Calculated properties

Task: estimate the DFT-r2SCAN result for KBaFeO2 (P4/nmm).
Answer: calculated band gap 0.00 eV

Task: estimate the vdW-DF3-opt2 result for LiCu2AlP2 (Ibam).
Answer: calculated band gap 0.55 eV

Q: What does DFT-r2SCAN give for Sr2LuSbO6 (C2/m)?
A: The calculated band gap is 4.35 eV.

In experiments on Cs2O (R-3m), the optical gap is 1.65 eV (an indirect edge, at 4.2 K, by optical absorption).
Task: estimate the an optimally tuned hybrid with spin-orbit coupling result for anti-CdCl2-type cesium oxide (R-3m).
Answer: calculated band gap 2.64 eV

Task: estimate the DFT-r2SCAN result for La2Pd3Cu14 (R-3m).
Answer: calculated band gap 0.00 eV

Q: What does DFT-HSE06 give for TlW6Br9Cl4 (Imm2)?
A: The calculated band gap is 2.92 eV.

Q: What does an optimally tuned hybrid with spin-orbit coupling give for ordered Cs0.75Rb0.25Pb (Pmn2_1)?
A: The calculated band gap is 0.99 eV.

Q: What does DFT-HSE06 give for Zn3FeTe4 (P-4m2)?
A: The calculated band gap is 2.16 eV.

In the lab, Lu2Si2O7 (C2/m) shows an optical gap of 7.15 eV (10 K, exciton peak in synchrotron VUV luminescence excitation).
Q: What does GW (G0W0@r²SCAN) give for C-type lutetium pyrosilicate?
A: The calculated band gap is 7.60 eV.

Q: What does DFT-r2SCAN give for K4Na2Al2H11 (P4mm)?
A: The calculated band gap is 1.39 eV.

Task: estimate the DFT-HSE06 result for calcite-type iron borate.
Answer: calculated band gap 3.72 eV

Task: estimate the DD-r²SCANH result for KLiP2S6 (P1).
Answer: calculated band gap 4.31 eV